First-principles data

[PET-MAD-S 1.6 (machine-learned potential)] rhombohedral antimony, +1.5% strain along the [11-20] axis, no transverse cell relaxation: lowest optical phonon frequency at Γ (imaginary shown as negative) = 117.1 cm-1
[DFT (PBE)] rhombohedral InBP2 [#160], under biaxial strain of +2.4% in the (0001) plane: total energy per atom referenced to zero strain = 9.046 meV atom⁻¹, average in-plane stress (tensile positive) = 3.248 GPa
[SevenNet-0 (machine-learned potential)] trigonal Mo4ZrRuN6 [#156]: volume per atom = 11 Å3/atom
[PBEsol+D3] Ag2SiF6 [Fm-3m]: volume per atom = 12 Å3/atom
[DFT (PBE)] PrNi2Sb2 [P4/nmm] (remark: 4f levels left out): computed k-mesh bandgap (can be wider than the actual bandgap, values under 0.1 eV given as 0) = 0.00 eV
[DFT (PBEsol)] Na6MnO4 [P63mc]: unit-cell edge length a = 7.645 angstrom, lattice parameter c = 5.869 angstrom, density = 2.872 g cm⁻³, nearest-neighbor distance averaged over all atoms = 2.179 angstrom
[DFT (PBEsol)] Hf2Mo2CN [Cmmm], +3% biaxial strain in the (010) plane, other dimensions held: nearest-neighbor distance averaged over all atoms = 2.176 angstrom, shortest Mo–neighbor distance in the first coordination shell = 2.147 angstrom, longest Mo bond length in the first coordination shell = 2.161 angstrom
[PBE+D3(BJ)] rhombohedral GaNaSeTe [#160]: density = 4.125 g cm⁻³, nearest-neighbor distance averaged over all atoms = 2.748 angstrom, unit-cell edge length a = 4.251 angstrom, lattice parameter c = 23.10 angstrom, average Na-site bond length (4 nearest neighbors) = 2.866 angstrom
[DFT (PBE)] tetragonal SnTiBa2O6 [#123], under biaxial strain of -2% in the (001) plane: unit-cell edge length a = 5.687 angstrom, lattice parameter c = 4.187 angstrom, density = 6.587 g cm⁻³, nearest-neighbor distance averaged over all atoms = 2.172 angstrom, shortest Ba–neighbor distance in the first coordination shell = 2.844 angstrom, longest Ba bond length in the first coordination shell = 2.903 angstrom
[DFT (PBEsol)] monoclinic TiZr2HfO8 [#8]: volume per atom = 13 Å3/atom
[DFT (PBE)] Cr3Au4Cu6 [P63/mmc]: net spin moment = 0.0 μ_B/atom
[MACE-MPA-0 (machine-learned potential)] WO2, sheet: average in-plane Young's modulus of the sheet = 69.98 N/m
[DFT (PBE)] tetragonal In2PAs [#115]: volume per atom = 28 Å3/atom
[DFT (PBEsol)] orthorhombic TiZrBa2O6 [#38], under biaxial strain of +2% in the (001) plane: computed VBM–CBM gap = 2.7 eV [expt.: unstrained TiZrBa2O6 (alloy, Pm-3m): band gap = 3.3 eV (diffuse reflectance)]
[DFT (PBE)] tetragonal zirconium dioxide [#137], under biaxial strain of +3% in the (001) plane: computed Eg (direct) = 3.560 eV [expt.: ZrO2 (tetragonal, P42/nmc): smallest direct gap = 5.87 eV (film, nanostructure, 5 nm layers in Al2O3 nanolaminate, Al2O3 absorption subtracted, optical transmission and reflection)]
[r2SCAN meta-GGA] orthorhombic trinickel boride [#62], external pressure of 12 GPa: unit-cell edge length a = 5.081 angstrom, b-axis lattice constant = 6.460 angstrom, lattice parameter c = 4.275 angstrom, density = 8.846 g cm⁻³, nearest-neighbor distance averaged over all atoms = 1.986 angstrom, shortest Ni–neighbor distance in the first coordination shell = 1.985 angstrom [expt.: Ni3B (Pnma): a = 5.222, b = 6.617, c = 4.392 Å (293 K, diffraction, on the paper's own axes); Ni3B (Pnma) at ambient pressure: density = 8.17 g/cm³ (298 K)]